Calculated properties

[DFT (r2SCAN)] germanium(II) selenide, 2D sheet, biaxial in-plane strain ε = -1.5%: CBM depth below vacuum = 3.2 eV
[DFT (PBE)] CdHgZn₂S₄ (space group #156), in the MgHgZn₂S₄ lattice: min. optical phonon freq. at Γ (imag. as negative) = 22.83 cm⁻¹
[DFT (PBEsol)] Fe2Ru2Ni (space group I4mm): V/N = 12 Å³ per atom
[vdW-DF-C09] 1T-vanadium(IV) sulfide, in the TaS₂ lattice (remark: doubtful): electronic density of states near the Fermi level (within about 0.2 eV) = 0.523 states/eV per atom, spin polarization near EF = 20.27 %
[DFT (PBEsol)] Sn3C2Ge (space group Cmc21): calculated density = 6.526 g/cm³, average distance from each atom to its closest neighbor = 2.263 Å, cell length a = 3.491 Å, b = 22.82 Å, c-axis length = 5.785 Å, average distance from the Sn site to the atoms in its nearest-neighbour shell = 2.177 Å
[SevenNet-l3i5+D3(BJ) (machine-learned potential)] 4H-zinc monosulfide (space group #186): V/N = 20 Å³ per atom; vs lab value: volume 19.81 Å³/atom (4-layer polytype, diffraction)
[HSE06@PBE] Cs₂AgBiIBr₅ (space group #107), at a pressure of 2 GPa: calculated band-gap energy = 1.7 eV
[HSE06@PBE] Zr₃GeO₈ (space group #71): calculated smallest direct gap = 3.845 eV
[SevenNet-0 (machine-learned potential)] Lu2Zr3Al3 (space group Amm2) (remark: doubtful: it relaxed to a cell whose proportions differ from the given one's by over 8%): V/N = 22 Å³ per atom
[PBE+D3(BJ)] CuAlF₄ (space group #65): electron effective mass = 0.66 m_0
[DFT (PBEsol)] CaMg₂Bi₂ (space group #164), under uniaxial strain of -4.5% in the [112̄0] direction: cell length a = 4.732 Å, c-axis length = 7.677 Å, calculated density = 5.831 g/cm³, average distance from each atom to its closest neighbor = 2.949 Å, shortest Bi–neighbor distance in the first coordination shell = 2.878 Å, longest Bi–neighbour distance in the first coordination sphere = 3.295 Å; vs lab value: unstrained CaMg2Bi2 (Al2CaSi2 type, P-3m1): density 5.8 g/cm³ (direct density measurement); unstrained CaMg2Bi2 (CaAl2Si2 type, trigonal, P-3m1): a = 4.733, c = 7.678 Å (300 K, neutron powder diffraction)
[DFT (PBEsol)] CdZnTe₂ (space group #156), under uniaxial strain of +1.6% in the [11̄00] direction: cell length a = 4.468 Å, c-axis length = 7.301 Å, calculated density = 5.762 g/cm³, average distance from each atom to its closest neighbor = 2.682 Å, shortest Cd–neighbor distance in the first coordination shell = 2.778 Å, longest Cd–neighbour distance in the first coordination sphere = 2.802 Å